Simulation summary

r2SCANh gives Be3N2 (P63/mmc) a calculated bandgap of 4.7 eV. Experiment gives Be3N2 (Ia-3) a band gap of 3.8 eV (film, ellipsometry). HSE06, on the structure from r2SCAN+U gives Ca2V3O8 (C2/m, #12) an ion-clamped dielectric constant of 4.33. r2SCAN meta-GGA predicts that KPrSiSe4 (P2_1, #4) has a D_calc of 4.21 g/cm³ and a formation energy ΔE_cp relative to the most competing phases of -43 meV per atom. Measurements on KPrSiSe4 (monoclinic) find a density of 4.357 g/cm³ (single crystal, calculated from X-ray cell). r2SCAN meta-GGA predicts that lutetium oxyhydroxide (001) (P2_1/m, #11) has an ionisation energy of 4.6 eV. r2SCAN meta-GGA predicts that ScZr5N6 (C2/m, #12) has a minimum over directions of the phonon-limited resistivity ρ at 300 K (r2SCAN, with SOC correction if any) of 15.98 micro-ohm cm. r2SCAN meta-GGA predicts that Nb5N4 (I4/m, #87) has a net spin moment of 0.0 μB/atom. r2SCAN meta-GGA predicts that Sc2SiS (I41/amd) has a ΔE_f of -1.4 eV per atom. r2SCAN meta-GGA gives Zr4BN3 (R-3m, #166) a volume per atom of 13 Å^3/atom. DFT (PBEsol) predicts that the (01-11) surface of Ni2GaAl2 (P-3m1) (no spin) has a surface energy of 1.7 J/m². r2SCAN meta-GGA predicts that Ti2Co6C (Fm-3m) has a ΔE_f of -0.2 eV per atom. optB86b-vdW predicts that InSn2Te3 (P-3m1) has a net spin moment of 0.0 μB/atom. r2SCAN meta-GGA gives Na6CdI8 (210) (Fm-3m, #225) a surface energy of 0.2 J/m².